silicon disulfide (Ibam, no. 72) by DFT-HSE06 -> formation energy from the elements -0.76 eV/atom
(001)-oriented Ta8CuAu3 surface (Pmmm, no. 47) by DFT-r2SCAN -> surface formation energy 1.85 J/m^2
Hf5ZrZn6 (Cmmm, no. 65) by DFT-r2SCAN -> crystal density 10.73 g/cm3, energy relative to competing phases 17 meV per atom, atomisation energy per atom 4.11 eV/atom, Fermi-level density of states 0.21 per eV per atom
(210)-oriented Mo3PtN surface (Pm-3m, no. 221) by DFT-r2SCAN -> WF 4.09 eV
Ba4Al6O12(O2) (Cmc21) by DFT-HSE06 -> calculated minimum direct energy gap 3.19 eV
gallium vanadate (P3_121, no. 152) by r²SCAN+U -> modulus of rigidity (G) 15 GPa, tensile modulus 34 GPa
barium disulfide (P6_3/mmc, no. 194) by HSE06+D3 -> cell volume per atom 32.6 Å³ per atom; vs lab value: BaS2 (C2/c): volume = 29.04 Å³/atom (diffraction)
Tl12Ru12O41 (I-4m2, no. 119) by DFT-r2SCAN -> energy cost of O2 loss 0.75 eV per molecule, first-stage gravimetric O2 release capacity 0.2 %